Calculated properties

| Crystal | Space group | Case | Method | Remark | ω_max(Γ) [cm⁻¹] | observed |
|---|---|---|---|---|---|---|
| cubic perovskite CsMgF3 | - | - | DFT-PBEsol | without LO-TO splitting | 310 | - |
| CrGeO4 | Cmmm | - | SevenNet-l3i5 (machine-learned potential) | without LO-TO splitting | 717 | - |
| hexagonal BaTiO3 | - | +1% axial strain in the [1-100] direction | rigid-ion Morse (force field) | without LO-TO splitting | 816 | unstrained BaTiO3 (tetragonal perovskite, P4mm): highest zone-centre phonon 520 cm⁻¹ (powder, 300 K, Raman spectroscopy) |
| SnBi2Te4 | - | atomically thin sheet | DFT-PBE | without LO-TO splitting | 140 | - |
| ordered GeSe0.2Te0.8 | R3m, rhombohedral | - | PET-OMAD-S (machine-learned potential) | without LO-TO splitting | 213 | - |
| ordered Mg0.25Zn0.75S | P3m1, trigonal | (0001) biaxial strain, ε∥ = +3%, ε⊥ = 0 | DFT-PBEsol | without LO-TO splitting | 360 | - |
| Y2MgZrO6 | P21/c | - | MACE-MPA-0+D3(BJ) (machine-learned potential) | without LO-TO splitting | 691 | - |
| Mg2ZnSe2Te | Immm, orthorhombic | - | PET-OMat-S (machine-learned potential) | without LO-TO splitting | 216 | - |
| AlInGa4As6 | Cm | - | MACE-MPA-0 (machine-learned potential) | without LO-TO splitting | 325 | - |
| Co3Pd3Ni2 | Pmm2 | - | EAM (force field) | without LO-TO splitting | 267 | - |
| Ti3CN | R-3, rhombohedral | - | PET-OMat-S (machine-learned potential) | without LO-TO splitting | 632 | - |
| ordered Sn0.2Si0.8C | P3m1, trigonal | - | PET-OMat-S (machine-learned potential) | without LO-TO splitting | 913 | - |
| TlAu3NI | P3m1, trigonal | - | PET-OMAD-S (machine-learned potential) | without LO-TO splitting | 500 | - |
| PdPtSi2 | P21/m, monoclinic | - | PET-OMat-S (machine-learned potential) | without LO-TO splitting | 386 | - |
| CoAl3 | Pm-3m, cubic | -3% axial strain in the [111] direction | CHGNet 0.3.0 (machine-learned potential) | without LO-TO splitting | 349 | - |
| TiTaO4 | P-4m2 | - | SevenNet-l3i5 (machine-learned potential) | without LO-TO splitting | 625 | - |